Computed values

GGA-PBE gives cubic K2MgGeO4 in F-43m, #216 an electron effective mass m* of 0.42 m₀.

GGA-PBEsol predicts that monoclinic HfZr3Se8 in C2/m, #12 has an average DOS within approximately ±0.4 eV of the Fermi level of 0.358 states/eV per atom.

SevenNet-l3i5 (machine-learned potential) predicts that trigonal Au2BiScO4 in P-3m1, #164 (-0.75% biaxial strain in the (0001) plane) has an average volume per atom of 16.2 Å^3/atom.

r²SCAN gives triclinic Hf3ZrO8 in P1, #1 a calculated bandgap of 4.21 eV.

Experiment gives unstrained PbSe (Fm-3m) a volume of 28.45 Å³/atom (120 K, diffraction). LAK predicts that clausthalite (lead selenide) (-1% biaxial strain in the (111) plane) has an average volume per atom of 31.3 Å^3/atom.

WC gives a sheet of VZrS2Se2 an average DOS within approximately ±0.2 eV of the Fermi level of 0.508 states/eV per atom, a spin polarization near E_F of 72.71 % and a highest spin moment of any atom of 1.004 μB.

HSEsol gives sigma-Ni2P2O7 in P21/c (-2% biaxial strain in the (001) plane) (remark: not the ground state) a magnetic moment per atom of 0.36 μ_B/atom.

HSEsol predicts that a two-dimensional crystal of BiSbSeTe2 has an EA of 4.55 eV.

HSE06@PBE gives trigonal InAl3B2N6 in P3m1, #156 (on the lattice of GaAl3B2N6) a calculated smallest direct gap of 2.336 eV.

PET-OMat-S (machine-learned potential) gives rhombohedral Hf3CN in R-3, #148 a C44 of 105.8 GPa.

GGA-PBEsol predicts that O3-sodium cobalt oxide in R-3m, #166 (-4.5% uniaxial strain along [0001]) has an E_strain of 12.45 meV per atom and a uniaxial stress (+ tensile, − compressive) of -9.240 GPa.

GGA-PBEsol predicts that monoclinic Sn2STe in Cm, #8 has an average of the 6 shortest interatomic distances from the Sn site of 3.010 Å.

r²SCAN gives trigonal Hf2WSiC4 in P3m1, #156 (at 6 GPa) an average volume per atom of 13.3 Å^3/atom.

In the lab, ZnO (P63mc) shows a volume of 11.80 Å³/atom (diffraction). DFT-LDA predicts that rock-salt zinc oxide in Fm-3m, #225 has an average volume per atom of 9.3 Å^3/atom.

GGA-PBE predicts that trigonal Ta3Mo3C4 in P3m1, #156 (+1.6% biaxial strain in the (0001) plane, other dimensions held) has a mean distance to the closest neighbouring atom of 2.180 Å, a minimum distance from C to its nearest neighbors of 2.079 Å and a first-shell C bond distance (max.) of 2.276 Å.

In experiments on SrZrO3 (Pnma) at ambient pressure, the volume is 13.79 Å³/atom (diffraction). rigid-ion Morse (force field) gives cubic perovskite strontium zirconate (at 7.5 GPa) an average volume per atom of 13.9 Å^3/atom.

In experiments on unstrained S (Fddd), the band gap is 2.5 eV. r2SCAN+D3(BJ) predicts that trigonal sulfur in P3_221, #154 (+3% uniaxial strain along [1-100], other dimensions held) has a calculated bandgap of 1.98 eV.

PET-OMat-S (machine-learned potential) gives orthorhombic Ti2GaAl in Pmm2, #25 (remark: without LO-TO splitting) a top zone-centre optical mode of 309 cm^-1.

LAK gives tetragonal ZnHgSe2 in P4/mmm, #123 (at 1.5 GPa) an average volume per atom of 22.4 Å^3/atom.

Experiment gives unstrained WP (MnP-type, Pnma) a density of 12.3 g/cm³. GGA-PBEsol predicts that hexagonal tungsten phosphide in P-6m2, #187 (+3% biaxial strain in the (0001) plane) has an a-axis lattice constant of 3.309 Å, a c lattice constant of 3.131 Å, a mass per unit volume of 12.01 g/cc, a mean distance to the closest neighbouring atom of 2.470 Å, a minimum distance from P to its nearest neighbors of 2.470 Å and a first-shell P bond distance (max.) of 2.470 Å.

PBE+U predicts that Sr2MnBiO6 in Fm-3m has a ΔE_f of -2.30 eV atom⁻¹.

GGA-PBEsol predicts that trigonal Pb3S2Se in P-3m1, #164 (-0.75% uniaxial strain along [11-20]) has an E_strain of 0.319 meV per atom and a uniaxial stress (+ tensile, − compressive) of -0.472 GPa.

GGA-PBEsol gives Pt2ZnCoO4 in P2/m (-1% biaxial strain in the (100) plane) an average DOS within approximately ±0.2 eV of the Fermi level of 0.590 states/eV per atom, an E_strain of 2.949 meV per atom and an average in-plane normal stress (+ tensile, − compressive) of -4.325 GPa.

SevenNet-l3i5 (machine-learned potential) gives trigonal MnPtSe2 in P-3m1, #164 an average volume per atom of 19.8 Å^3/atom.

AM05 predicts that monoclinic AuSi2Sb2 in C2/c, #15 has an average DOS within approximately ±0.2 eV of the Fermi level of 0.285 states/eV per atom.

GGA-PBEsol gives a sheet of MoTe2 a VBM depth below vacuum of 4.93 eV.

PBEsol+D3(BJ) predicts that litharge (lead(II) oxide) has an electron effective mass m* of 0.32 m₀.

DFT-LDA predicts that tetragonal IrCo2NiAl4 in P4/mmm, #123 (remark: doubtful: it includes the strain energy of another functional's geometry) has a ΔE_f of -0.72 eV atom⁻¹.

In the lab, SnO2 (rutile, P42/mnm) shows a band gap of 3.6 eV (single crystal). HSE06@PBE predicts that trigonal tin dioxide in P3_221, #154 has a calculated smallest direct gap of 3.446 eV.

PET-OMat-S+D3(BJ) (machine-learned potential) gives LiOH in P4/nmm (+2% biaxial strain in the (001) plane) an E_strain of 1.706 meV per atom and an average in-plane normal stress (+ tensile, − compressive) of 1.423 GPa.

Tersoff (force field) predicts that trigonal Ge5Si3 in P3m1, #156 has a lowest Γ-point phonon frequency excluding acoustic modes (imaginary reported as negative) of 79.32 cm^-1.

r²SCAN predicts that norsethite BaMgC2O6 in R-3m, #166 (+1.5% biaxial strain in the (10-10) plane) has an electron effective mass m* of 0.94 m₀.